Simulation summary

Task: estimate the BEEF-vdW result for IrNi5 (Cmmm) (-1.5% equibiaxial strain in (010)).
Answer: DOS near EF (about ±0.2 eV) 1.530 states/eV per atom, electron spin polarization in an energy window around EF -46.21 % and maximum site-projected spin moment 0.679 μ_B

Q: What does BEEF-vdW give for Ti2Al (I4/mmm)?
A: The volume is 16.7 Å^3/atom.

Q: What does MGGAC give for ZnTl2Se4 (I-42m)?
A: The computed Eg (direct) is 0.939 eV.

Task: estimate the MACE-MPA-0 (machine-learned potential) result for HfNiZn2 (F-43m).
Answer: K0 129 GPa

Task: estimate the BEEF-vdW result for 1T-niobium(IV) selenide (P-3m1).
Answer: volume 23.2 Å^3/atom
When NbSe2 (P-6m2) is measured, the volume is 22.24 Å³/atom (diffraction).

Q: What does hybrid DFT (HSE06) give for In2Al5P7 (I-4m2) (with the lattice vectors of In2Al5As7)?
A: The computed band gap is 2.22 eV.

Task: estimate the HISS+SOC result for LuAgZn2 (R-3m) (with the lattice vectors of LaAgZn2).
Answer: DOS near EF (about ±0.2 eV) 0.619 states/eV per atom and average Fermi velocity 6.448 10⁵ m/s

Q: What does DFT-PBEsol give for β-beryllia?
A: The computed band gap is 7.18 eV.
As measured, BeO (P63mc) has a band gap of 10.6 eV.

Task: estimate the r²SCAN+SOC result for TaTiW8 (P-1).
Answer: formation energy from the elements -0.06 eV atom⁻¹

Task: estimate the PET-MAD-S 1.6+D3(BJ) (machine-learned potential) result for MgZn2S2Te (P3m1).
Answer: formation energy from the elements -1.06 eV atom⁻¹

Task: estimate the DFT (r2SCAN) result for MgZnS2 (R3m).
Answer: formation energy from the elements -1.31 eV atom⁻¹

Task: estimate the TASK result for TlSiTe3 (P-31m).
Answer: DOS near EF (about ±0.2 eV) 0.239 states/eV per atom

Q: What does DFT-PBEsol give for Pd5IrAg2 (P2/m)?
A: The lowest optical phonon frequency at Γ (imaginary shown as negative) is 65.84 cm-1.

Q: What does hybrid DFT (HSE06) give for In2Ga3Sb5 (R3m)?
A: The volume is 31.4 Å^3/atom.

Q: What does DFT-PBEsol give for Mg5ZnSe2Te4 (P3m1)?
A: The volume is 29.9 Å^3/atom.

Task: estimate the PET-MAD-S 1.6 (machine-learned potential) result for Sc2SnSe4 (Fd-3m).
Answer: K0 51 GPa